Calculated properties

monoclinic Cu5Si in #8, zinc at the silicon position, site fraction 1/6 by PET-MAD-S 1.6 (machine-learned potential) -> substitutional energy -0.14 eV
orthorhombic Ge3Si in #63, neutral antisite silicon on the germanium sublattice (next to 4 Ge), supercell of 32 atoms, under germanium-rich conditions by rev-vdW-DF2 (remark: doubtful: it includes the strain energy of another functional's geometry) -> ΔEf -0.17 eV
orthorhombic KNaC2 in #62, (010) face, 10.9 Å thick film by DFT-HSE06 -> E_vac − E_VBM 5.42 eV
monoclinic In8Te3Se4S in #6, bismuth at the tellurium position (site 1 of 3), site fraction 1/6 by HSE06+D3(BJ) -> calculated energy of the lowest unoccupied state relative to the highest occupied state 0.000 eV
sillimanite (Al2SiO5) in #62, hydrogen at the oxygen position (next to 1 Al and 1 Si), site fraction 1/20 by DFT-HSE06 -> calculated maximum gap around the Fermi energy 4.377 eV, calculated energy of the lowest unoccupied state relative to the highest occupied state 2.131 eV, total magnetic moment per cell 1 Bohr magnetons, maximum local spin moment 0.125 Bohr magnetons; vs experiment: undoped Al2SiO5 (Pnma): band gap 9.1 eV (single crystal, XPS valence edge plus core-level electron energy loss onset)
monoclinic Na2TlAs in #11 by optB86b-vdW -> calculated energy band gap 0.15 eV
RhSi2 in Cmce, neutral Si vacancy (4-fold site), 48-atom cell by DFT-PBEsol -> density of electronic states g(E) within roughly 0.4 eV on either side of the Fermi level 0.351 states/eV per atom
rock salt NpTe, bromine at the tellurium position, site fraction 1/16 by PET-OMat-S (machine-learned potential) -> substitutional energy 0.45 eV
rhombohedral BaPbF6 in #148 by mBEEF (remark: doubtful: it includes the strain energy of another functional's geometry) -> formation enthalpy -2.93 eV atom⁻¹
orthorhombic Ca2IrNi4Sb3 in #21, germanium at the antimony position (4-fold site), site fraction 1/9 by DFT-r2SCAN -> substitutional energy 0.06 eV
Hf3PtS8, neutral Hf vacancy (site 1 of 2) in a sheet, 36-atom cell by DFT-HSE06 -> calculated maximum gap around the Fermi energy 1.784 eV, calculated energy of the lowest unoccupied state relative to the highest occupied state 1.784 eV
monoclinic NiCu in #12, (001) face, 12.7 Å thick film by DFT-PBEsol (remark: doubtful) -> spin polarization near the Fermi level -21.51 %
laurionite-type HPbOI by r2SCAN+rVV10 (remark: doubtful: it includes the strain energy of another functional's geometry) -> formation enthalpy -1.17 eV atom⁻¹
monoclinic GeSiN2O in #9, gallium at the silicon position, with 25% gallium by DFT-PBEsol -> total magnetic moment per cell 0.999 Bohr magnetons, maximum local spin moment 0.185 Bohr magnetons
LaScV2O8 in I-4m2 by DFT-PBEsol (remark: doubtful) -> hole effective mass (harmonic mean over directions) 1.412 m_0
monoclinic W3MoSe3Te5 in #8, niobium at the tungsten position (site 2 of 3), site fraction 1/6 by DFT-HSE06 -> calculated maximum gap around the Fermi energy 0.760 eV, calculated energy of the lowest unoccupied state relative to the highest occupied state 0.000 eV
orthorhombic Mg8Au3Sn2 in #65, (010) face, 6.8 Å thick film by DFT-HSE06 -> calculated energy band gap 0.00 eV
rhombohedral TiHf2NbC4 in #160, (11-20) face, 4.8 Å thick film by DFT-HSE06 -> density of electronic states g(E) within roughly 0.2 eV on either side of the Fermi level 0.301 states/eV per atom
triclinic Sb2SeTe2 in #2, sulfur at the selenium position (3-fold site), site fraction 1/6 by HSE06+D3(BJ) -> calculated maximum gap around the Fermi energy 0.247 eV, calculated energy of the lowest unoccupied state relative to the highest occupied state 0.247 eV; vs experiment: undoped Sb2SeTe2 (alloy, R-3m): band gap 0.24 eV (300 K, infrared transmission)
trigonal Zr6CN in #163, boron at the nitrogen position, site fraction 1/4 by r2SCAN+rVV10 -> substitutional energy 3.71 eV
tetragonal MgZnSiGeP4 in #82 by SCAN+rVV10 -> effective mass of electrons 0.49 m_0
cubic Sr3InO in #221, cadmium at the indium position, site fraction 1/8 by DFT-r2SCAN -> density of electronic states g(E) within roughly 0.4 eV on either side of the Fermi level 0.621 states/eV per atom
cubic MoRh7 in #225, neutral rhodium vacancy (next to 2 Mo and 10 Rh), supercell of 32 atoms, under molybdenum-rich conditions by BEEF-vdW (remark: doubtful: it includes the strain energy of another functional's geometry) -> ΔEf 1.74 eV
rhombohedral La2PtSe in #166, (10-10) face, 12.0 Å thick film by HSE03 (remark: doubtful: it includes the strain energy of another functional's geometry) -> surface energy per unit area 1.03 J/m²